DFT results

Compound	Space group	Case	Method	Remark	Result	expt.
Ca3MgIn16 intermetallic	Pm	-	SevenNet-l3i5 (machine-learned potential)	doubtful: it relaxed to a cell whose proportions differ from the given one's by over 8%	volume 27.5 Å³/atom	-
strontium actinium iron oxide SrAcFeO4	I4mm	up-up-down spin configuration	r²SCAN	-	largest spin moment on one atom 3.972 μB	-
calcium lanthanum sulfide CaLa5S8	I-4	-	GGA-PBEsol	-	energy of formation -2.25 eV/atom	-
yttrium manganese gallium germanide Y2Mn2Ga2Ge	C2/m	-	r²SCAN	-	volume 18.7 Å³/atom	-
CrIr7 intermetallic	Fm-3m	+3% isotropic strain within the (111) plane	GGA-PBEsol	-	net moment 0.20 μB/atom	-
Cu3Sn4	P-3m1	-	PET-OMat-S (machine-learned potential)	-	energy of formation 0.05 eV/atom	-
NaOS2V2	P4/mmm	-	MACE-MPA-0 (machine-learned potential)	-	volume 17.9 Å³/atom	-
lanthanum aluminum fluoride LaAlF6	Fm-3m	ε_[110] = +1%, uniaxial	rSCAN	doubtful	hole mass (harmonic mean over directions) 5.734 m_e	-
zirconium molybdenum tungsten nitride Zr6MoWN12	Cm	-	r²SCAN	-	computed band gap 1.89 eV	-
KBaHgSb	P42/mmc	-	HSE	-	onset of strong absorption (10 per μm) 1.382 eV; reflectance at 589 nm 46.99 %; refractive index at 589 nm 3.711; refractive index at 193 nm 1.324; extinction coefficient at 193 nm 1.338	-
cerium cobalt arsenide CeCoAs2	P4/nmm	lattice fixed to that of CePdAs2	GGA-PBEsol	-	mean distance to the nearest neighbour 2.647 Å; mean distance from the Co site to its 8 nearest neighbours 2.585 Å	-
tetragonal As2BaFe2	-	-	GGA-PBE	-	lattice constant a 3.984 Å; lattice constant c 12.70 Å	a = 3.957, c = 12.969 Å (tetragonal ThCr2Si2-type, 175 K, neutron powder diffraction)
ZnSnP14	Pnma	-1.5% uniaxial strain along [010]	r²SCAN0	-	computed band gap 2.70 eV	unstrained ZnSnP14 (Pnma): band gap = 1.6 eV
potassium manganese fluoride KMnF3	I4/mcm	ε_[001] = -3%, uniaxial	r²SCAN	not the ground state	net moment 1.00 μB/atom	-
potassium nickel rhodium chloride KNiRhCl6	P-31c	-	rMGGAC	-	net moment 0.22 μB/atom	-
titanium tantalum ruthenium silicide TiTaRu2Si4	P4mm	-	LAK	-	density of states within about 0.2 eV of the Fermi level 0.579 states/eV per atom	-
palladium phosphide Pd5P	C2/m	-	GGA-PBEsol	without LO-TO splitting	top optical phonon 361 cm-1	-
CoAu4Mg3 intermetallic	I4/mmm	-	BEEF-vdW	-	energy of formation -0.34 eV/atom	-
Pd5In intermetallic	C2/m	lattice fixed to that of Pd5Ag	HSE	-	computed band gap 0.00 eV	-
barium scandium iron oxide Ba2ScFeO6	P4/mmm	up-up-down spin configuration	GGA-PBEsol	-	net moment 0.13 μB/atom	-
BaCuO6Se	P312	-	GGA-PBEsol	-	density of states within about 0.2 eV of the Fermi level 0.561 states/eV per atom	-
BN2Sc	Pmma	-	r²SCAN+rVV10	-	density 3.473 g/cm³; mean distance to the nearest neighbour 1.610 Å; lattice constant a 4.853 Å; lattice constant b 2.842 Å; lattice constant c 5.808 Å; mean distance from the Sc site to its 3 nearest neighbours 2.044 Å	-
S2Se4V2W	P3m1	magnetic ordering: ferromagnetic	HSE12	-	net moment 0.22 μB/atom	-
LaFeO3	P4/mbm	-	PBEsol+DMFT	-	largest lasting moment of a d shell in the paramagnet 4.611 μB; largest instantaneous moment of a d shell 4.647 μB	-
Sn3Zr2SSe9	P3m1	-	HSE	-	computed smallest direct gap 1.569 eV	-
cadmium zirconium oxide CdZrO3	R-3	-	HSE06+BSE	-	refractive index at 589 nm with excitons 2.169	-
davemaoite (CaO3Si)	Pm-3m	-2.25% (001) biaxial strain, out-of-plane dimension fixed	r²SCANh	-	computed smallest direct gap 7.668 eV; energy relative to the unstrained cell 18.72 meV/atom; mean in-plane stress, positive in tension -14.87 GPa	-
Cu2MgS3SeSn	Cc	-	HSE	doubtful	computed smallest direct gap 0.348 eV	-
hafnium titanium oxide HfTi3O8	Immm	ε_[100] = +0.8%, uniaxial	GGA-PBEsol	-	volume 10.9 Å³/atom	-
trüstedtite (Ni3Se4)	-	-	HSE	-	computed band gap 0.00 eV	Ni3Se4 (C2/m): band gap = 0 eV (metallic, no gap)
NpSbTe	P4/nmm	-	GGA-PBEsol	-	transverse speed of sound in a polycrystal 1.925 km/s; elastic Debye temperature 214.1 K	-
GeLi2S4Zn	Fmm2	-	TPSSh	doubtful: it includes the strain energy of another functional's geometry	energy relative to the I-4 order 22.78 meV/atom	-